C33, by material and method

α-Hg: calculated: PBEsol 31.16 GPa; HSE06 16.8 GPa; HSE03 16.94 GPa | measured: 50.5 GPa (rhombohedral, single crystal, 83 K); 50.51 GPa (trigonal, single crystal, solid mercury)
tetragonal perovskite PbTiO3: calculated: LDA 79.11 GPa; r2SCAN 41.63 GPa; PBE 45.25 GPa; PBEsol 51.5 GPa; PBE+U 38.42 GPa | measured: 105 GPa (single crystal, Brillouin scattering); 60 GPa (single crystal, Brillouin scattering); 66 GPa (tetragonal)
TlInSe2 (I4/mcm): calculated: r2SCAN 81.05 GPa; PET-OMat-S (machine-learned potential) 67.15 GPa; PBE 68.65 GPa; LDA 87.01 GPa | measured: 83.54 GPa (single crystal, ultrasonic pulse-echo overlap)
BaB2O4 (R3c): calculated: r2SCAN 55.7 GPa | measured: 53.3 GPa (β, single crystal, 298 K)
PbTiO3 (P4mm): calculated: PBEsol 54.92 GPa | measured: 60 GPa (single crystal, Brillouin scattering); 70 GPa (single crystal, Brillouin scattering)
calcite-type FeCO3: calculated: r2SCAN 132 GPa; PBE 128 GPa; PBEsol 135 GPa; HSE06 140 GPa; PBE0 141 GPa | measured: 125 GPa (by Brillouin spectroscopy)
hexagonal YMnO3 (P63cm): calculated: r2SCAN+U 325 GPa; r2SCAN+U and HSE06 326 GPa | measured: 298 GPa (hexagonal, single crystal, 4 K, pulsed-echo ultrasound)
alpha-GaPO4 (P3121): calculated: r2SCAN 105 GPa | measured: 103.9 GPa (single crystal, Brillouin scattering); 102.13 GPa (alpha-quartz type, single crystal, 298 K); 102.1 GPa (experiment quoted from Wallnöfer et al.)
hcp Dy: calculated: r2SCAN 81.6 GPa; r2SCAN+D3 88.8 GPa; PBE 83.1 GPa; LDA 92.3 GPa; vdW-DF3-opt2 89.8 GPa | measured: 78.71 GPa (hexagonal, single crystal, 298 K); 79 GPa (single crystal, 300 K); 78.6 GPa (single crystal); 78.7 GPa (hcp, single crystal, 298 K)
wurtzite ZnO (P63mc): calculated: LDA 233.9 GPa; PBE+D3(BJ) 206.5 GPa; r2SCAN 221 GPa; PBE 197 GPa; PBEsol 216 GPa | measured: 210.9 GPa (zincite, single crystal, 298 K)
tetragonal ZnP2: calculated: r2SCAN 134 GPa | measured: 115.7 GPa (single crystal, ultrasonic velocities)
beta-AgI (P63mc): calculated: PBEsol 48.1 GPa; PBE0 38.2 GPa; r2SCAN 39.6 GPa; LDA 55.85 GPa; HSE06 37.9 GPa | measured: 35.4 GPa (β, single crystal, 298 K, constant electric field)
α-NbO2 (I41/a): calculated: PBEsol 393 GPa; LDA 426 GPa; PBE0 411 GPa; PBE 352 GPa; r2SCAN 392 GPa | measured: 388 GPa (single crystal, 293 K)
Be (P63/mmc): calculated: MS2 378 GPa; r2SCAN 397.3 GPa; PBE0 407 GPa; LDA 408 GPa; PBEsol 381.5 GPa | measured: 336.4 GPa (single crystal, 298 K, adiabatic); 342.2 GPa (hexagonal, single crystal, 75 K); 349 GPa (single crystal); 342 GPa (single crystal)
KLiSO4 (P63): calculated: r2SCAN 84.9 GPa | measured: 67.3 GPa (at room temperature, by ultrasonic measurement, on a single crystal); 67 GPa (295 K, ultrasonic pulse echo)
2H-MoS2 (P63/mmc): calculated: r2SCAN+rVV10 38.5 GPa | measured: 52 GPa (2H, picosecond interferometry)